Q: What does DFT (PBE) give for orthorhombic GaCsOS (Pmm2) (remark: without LO-TO splitting)?
A: The top optical phonon is 416 cm⁻¹.

Task: estimate the DFT (PBE) result for monoclinic PtTaSe₄ (P2/m).
Answer: density of states within about 0.2 eV of the Fermi level 0.522 states/eV per atom

Task: estimate the PBE0 result for orthorhombic AgNO₂ (silver nitrite) (Imm2).
Answer: calculated smallest direct gap 4.028 eV

Task: estimate the SevenNet-0 (machine-learned potential) result for orthorhombic Hf₂YKO₆ (Amm2).
Answer: lowest optical phonon at the zone centre (negative if imaginary) -54.62 cm⁻¹

Q: What does r2SCAN meta-GGA give for cubic CsPbBr3 (Pm-3m) (+3% uniaxial strain along [110], other dimensions held) (remark: doubtful: the result may have an error that comes from the set-up or the analysis)?
A: The mean electron mass is 0.26 electron masses.

Task: estimate the SevenNet-l3i5 (machine-learned potential) result for Sr2Ag5Cd5 (P-6m2).
Answer: bulk modulus 51 GPa

Task: estimate the PBE+D3 result for MgZn4CdTe6 (C2) (remark: doubtful: it includes the strain energy of another functional's geometry).
Answer: energy of formation -0.48 eV per atom

Task: estimate the PET-OMAD-S (machine-learned potential) result for Cs2AgInI6 (P4/mmm).
Answer: lowest optical phonon at the zone centre (negative if imaginary) -28.47 cm⁻¹

Q: What does DFT (PBE) give for Ge2N2O (Cmc21) (+2.4% biaxial strain in the (100) plane)?
A: The mean in-plane stress, positive in tension is 4.608 GPa.

Q: What does RPBE give for rhombohedral YAgS₂ (R3̄m) (in the unit cell of KYS₂)?
A: The calculated smallest direct gap is 1.568 eV.

Q: What does WC give for trigonal In₃Ag₂Au₃Pd₄ (P3̄m1) (remark: doubtful: it includes the strain energy of another functional's geometry)?
A: The energy of formation is -0.31 eV per atom.

Task: estimate the MS2 result for antifluorite Mg2Sn (Fm-3m).
Answer: longitudinal speed of sound in a polycrystal 4.716 km/s, transverse speed of sound in a polycrystal 2.713 km/s and elastic Debye temperature 303.8 K
When it is measured, the Debye temperature is 340 K (from elastic constants, from measured elastic constants).

Task: estimate the DFT-LDA result for monoclinic SnGeO₂ (Cm).
Answer: mean electron mass 0.34 electron masses

Task: estimate the DFT-LDA result for BaSnP2O8 (C2/m) (+1.6% uniaxial strain along [001]).
Answer: mean electron mass 0.63 electron masses

Q: What does DFT (PBEsol) give for GaScO3 (Cm) (remark: doubtful: the result may have an error that comes from the set-up or the analysis)?
A: The mean distance from the Sc site to its first shell of neighbours is 2.075 Å.

Task: estimate the DFT (PBE) result for ZrNiSi2 (Pmn21) (-1.5% biaxial strain in the (100) plane).
Answer: density of states within about 0.2 eV of the Fermi level 0.278 states/eV per atom, energy relative to the unstrained cell 4.524 meV/atom and mean in-plane stress, positive in tension -3.491 GPa

Task: estimate the rev-vdW-DF2 result for NiO (P4/nmm).
Answer: density of states within about 0.4 eV of the Fermi level 0.864 states/eV per atom and highest zone-centre vibration of the computed cell 607.5 cm⁻¹

Task: estimate the DFT (PBEsol) result for orthorhombic In₃NPAs (Imm2).
Answer: elastic Debye temperature 272.6 K

Task: estimate the HSE06 hybrid DFT result for trigonal AlIn₂P₂As (P3m1).
Answer: calculated band gap 1.34 eV

Q: What does DFT-LDA give for cubic Ru₃LuC (Pm3̄m) (ε_biax = +2.4% in the (110) plane)?
A: The density of states within about 0.2 eV of the Fermi level is 0.776 states/eV per atom, the energy relative to the unstrained cell is 23.08 meV/atom and the mean in-plane stress, positive in tension is 11.00 GPa.

Q: What does DFT (PBEsol) give for hexagonal ZrCo₆SiGe₅ (P6mm) (at 10 GPa)?
A: The change in volume is -4.454 %.

Task: estimate the r2SCAN meta-GGA result for trigonal AlGaN₂ (P3m1).
Answer: volume 10.9 Å³ per atom

Task: estimate the DFT (PBE) result for KAgBr2 (P-3m1) (+0.75% biaxial strain in the (0001) plane).
Answer: calculated smallest direct gap 2.369 eV

Task: estimate the r2SCAN meta-GGA result for CdHgTe2 (P-4m2).
Answer: calculated smallest direct gap 0.267 eV